First-principles data

compound	space group	theory	theoretical band gap by HISS [eV]	theoretical excess of the least direct gap over the band gap by HISS [eV]	observed
Sr<sub>2</sub>PbO<sub>4</sub>	Cmce	HISS	3.19	0.02	Sr2PbO4 (orthorhombic Pbam): band gap = 1.75 eV (powder, 300 K, UV-Vis diffuse reflectance)
warwickite MgGaO(BO<sub>3</sub>)	-	HISS	6.46	0.02	-
SrMg<sub>2</sub>Ga<sub>2</sub>N<sub>4</sub>	Cm	HISS	3.82	0.00	-
Ga<sub>2</sub>CS	I-42d	HISS	2.90	0.00	-
Cu<sub>2</sub>BeGeS<sub>4</sub>	I-4	HISS	2.70	0.19	-
Rb<sub>2</sub>Zn<sub>3</sub>O<sub>4</sub>	C2/c	HISS	3.99	0.00	-
InSnS<sub>3</sub>	P-31m	HISS	1.33	0.91	-
SrGeSe<sub>2</sub>	Pmc2<sub>1</sub>	HISS	1.34	0.04	-
K<sub>2</sub>ZnSnTe<sub>4</sub>	I-42m	HISS	1.58	0.32	-
Mg<sub>2</sub>Ga<sub>2</sub>Te<sub>2</sub>S<sub>3</sub>	P-3m1	HISS	2.29	0.93	-
Mg2Ga2S5	P-3m1	HISS	2.91	0.00	-